DFT results

Formula	Space group	Case	lab value	Method	Remark	Result
Li12As2BiP	Imm2	uniaxially strained by -2.4% along [010]	-	r²SCAN+D4	-	electron effective mass 0.29 mₑ
Sr2Ca4SeTe5	C2/m	-	-	DFT-HSE06	-	a-axis lattice constant 7.860 angstrom; b lattice parameter 13.62 angstrom; unit-cell parameter c 7.855 angstrom; density 4.408 g cm⁻³; nearest-neighbor distance averaged over all atoms 3.141 angstrom; angle β between the conventional lattice vectors a and c 109.5 degrees
HgCu5	P-62m	-	-	DFT-PBEsol	without LO-TO splitting	highest optical phonon frequency at Γ 226 cm⁻¹
Hf2OsAl3	P63/mmc	-	-	DFT-HSE06	-	cell volume per atom 16.7 Å^3/atom
ordered In0.75Al0.25P	R-3m	uniaxially strained by +1.5% along [0001]	In0.75Al0.25P (alloy, P63mc): band gap = 2.05 eV (nanostructure, 300 K, cathodoluminescence)	OFR2	-	calculated VBM–CBM gap 0.00 eV
Pb5CdSeTe5	P3m1	-	-	DFT-r2SCAN	-	m_h* (harmonic average over directions) 0.225 mₑ
niobium monosulfide	P-6m2	(10-10) in-plane biaxial strain of +1%	unstrained NbS (P-6m2): a = 3.35, c = 3.2 Å (diffraction)	DFT-r2SCAN	-	unit-cell parameter c 3.346 angstrom; density 6.557 g cm⁻³; nearest-neighbor distance averaged over all atoms 2.532 angstrom; minimum distance from Nb to its nearest neighbors 2.532 angstrom; longest Nb–X distance (X = first-shell neighbor) 2.541 angstrom; ε_⊥ (normal to the (10-10) plane) -0.755 %
Cd2HgZnSe4	Ima2	-	-	Stillinger-Weber (force field)	-	cell volume per atom 26.5 Å^3/atom
Nb4O5	I4/m	-	-	r²SCAN-L	-	electronic density of states near the Fermi level (within about 0.2 eV) 0.362 states/eV per atom
C4H4GaI3N2	P-1	(010) in-plane biaxial strain of -3.6%	-	r²SCAN+D3(BJ)	doubtful	m_h* (harmonic average over directions) 1.739 mₑ
ZrCo7	Fm-3m	at the lattice parameters of ZrIr7	-	DFT-PBEsol	-	electronic density of states near the Fermi level (within about 0.2 eV) 1.363 states/eV per atom; near-E_F spin polarization -83.55 %; polycrystalline shear modulus in the Voigt-Reuss-Hill approximation 37.73 GPa; Young's modulus (Voigt–Reuss–Hill average) 91.84 GPa; C11 86.92 GPa; C12 37.66 GPa
C5H3BrN2Se2	P1	under 4 GPa	-	HSE06+D3	-	cell volume per atom 12.5 Å^3/atom
As4Se5	P21/m	-	-	PET-OMat-S+D3(BJ) (machine-learned potential)	-	cell volume per atom 26.9 Å^3/atom
carbon diselenide	P42/mnm	P42/mnm before relaxation	-	DD-r²SCANH	-	calculated VBM–CBM gap 4.59 eV
germanium(IV) sulfide	P42/nmc	-	-	r²SCAN0	-	calculated minimum vertical band gap 3.571 eV
Co4AuGa5	P4/mmm	-	-	DFT-PBEsol	-	cell volume per atom 12.5 Å^3/atom